YInSc5N7 in Cm, -2% (001) biaxial strain by PET-OMAD-S (machine-learned potential) => volume 11.5 Å³/atom
Cu2InGaO4 in P-3m1, under 12 GPa pressure by GW (G₀W₀@PBE) => computed band gap 1.83 eV
InGaN2 in P3m1, under 9 GPa pressure by WC => volume 12.7 Å³/atom
LuFe6Ge3Si3 in P-6m2, ISPIN = 1 by AM05 (remark: doubtful) => density of states within about 0.4 eV of the Fermi level 1.260 states/eV per atom
H3TeCCl3 in P21/c, +2% uniaxial strain along [010] by HSE06@PBE => computed smallest direct gap 4.103 eV
IrCo2Ni in R-3m by GGA-PBE (remark: not the ground state) => volume 12.2 Å³/atom
LaAgO2 in R-3m by GGA-PBEsol => shear modulus (Hill average) 24.74 GPa, Young's modulus (Hill average) 68.68 GPa, elastic constant C11 153.8 GPa, elastic constant C12 65.87 GPa, elastic constant C13 72.55 GPa
In2Ga6Se5S3 in P3m1 by PBE+D3(BJ) => hole mass (harmonic mean over directions) 0.264 m_e
InAg3O2 in Pmma by LAK => density of states within about 0.4 eV of the Fermi level 0.127 states/eV per atom
famatinite-type Ga3AlAs4, +1% (100) biaxial strain by PET-OMat-S (machine-learned potential) => volume 24.0 Å³/atom
InGaAl2Sb4 in P1, ordered, space group P1, 58% unlike pairs by r2SCAN+D3(BJ) (remark: doubtful: it includes the strain energy of another functional's geometry) => energy relative to the Cm order with 46% unlike pairs -0.604 meV/atom
HfZrSnS6 in P3m1, at 4 GPa by r2SCAN meta-GGA => computed band gap 0.00 eV
TiO2(B) in C2/m by HSEsol => computed band gap 4.35 eV [measured: band gap = 3.0 eV (TiO2 (B), n-type)]
CoNi3Sn4 in P2/m by GGA-PBEsol => formation energy -0.26 eV/atom
WVSe2Te2, two-dimensional (2D) nanosheet by GGA-PBE => density of states within about 0.2 eV of the Fermi level 0.490 states/eV per atom
Sc2AlN3 in Immm, +3% (001) biaxial strain by GGA-PBEsol => lowest optical phonon at the zone centre (negative if imaginary) -148.4 cm⁻¹
NbW2Mo3C6 in P3m1, +3% strain applied along the [11-20] axis by MACE-MPA-0 (machine-learned potential) => volume 10.6 Å³/atom
VCl3 (vanadium(III) chloride), two-dimensional (2D) nanosheet, in-plane εxx = εyy = +4.5% by GGA-PBEsol => magnetic moment 0.50 μB/atom
Mg3ZnCd2S3Se3 in Cm, -1.5% strain applied along the [010] axis by HSE06@PBE => computed smallest direct gap 2.616 eV
aragonite-type lead carbonate, +2% (001) biaxial strain by GGA-PBE => electron effective mass 0.71 m_e
Se in P3121 by PBE+SOC (remark: doubtful: it relaxed to a cell whose proportions differ from the given one's by over 8%) => shear modulus (Hill average) 6.19 GPa, Young's modulus (Hill average) 15.15 GPa, elastic constant C11 7.21 GPa, elastic constant C12 2.37 GPa, elastic constant C13 8.96 GPa [measured: shear modulus = 6.6 GPa (trigonal gray, polycrystal), Young's modulus = 23.4 GPa (hexagonal, isotropic average of single-crystal elastic constants, ultrasonics), C11 = 19.8 GPa (single crystal), C12 = 7.1 GPa (hexagonal, single crystal, 300 K), C13 = 20.2 GPa (single crystal)]
PbTiO3 (lead titanate) in P4mm by DFT-LDA => computed band gap 1.69 eV
ScGe2SbTe5 in P3m1, +1.5% biaxial strain in (0001), no Poisson relaxation by r2SCAN meta-GGA => hole mass (harmonic mean over directions) 0.118 m_e
TaNbO5 in Pm, -2% strain applied along the [001] axis by DFT-LDA (remark: doubtful) => lattice constant b 3.802 Å, mean distance to the nearest neighbour 1.890 Å, shortest distance from O to its first shell of neighbours 1.832 Å
MgAg2In in Fm-3m by r2SCAN meta-GGA => formation energy -0.16 eV/atom
NbCoCu in Imma, -0.8% (001) biaxial strain by GGA-PBEsol => longest distance from Cu to its first shell of neighbours 2.385 Å, strain normal to the (001) plane 0.844 %
LiVSe2 in R-3m, under 6 GPa pressure by r2SCAN meta-GGA => magnetic moment 0.50 μB/atom
Ti4CN2 in I4/mmm by GGA-PBE => formation energy -1.32 eV/atom
Zr3Mn8Si in P3m1, +2.4% uniaxial strain along [0001], other dimensions held by GGA-PBEsol (remark: doubtful) => magnetic moment 0.05 μB/atom
In5Sb3Bi2 in R3m by GGA-PBE => computed band gap 0.00 eV
CoNi3Si4 in Pm, -1.5% biaxial strain in the (010) plane by GFN1-xTB (tight binding) (remark: doubtful: it relaxed to a cell whose proportions differ from the given one's by over 8%) => energy relative to the unstrained cell 2.162 meV/atom, mean in-plane stress, positive in tension -1.977 GPa
V3BiSb in R-3m, -0.5% (0001) biaxial strain by DFT-LDA => computed band gap 0.00 eV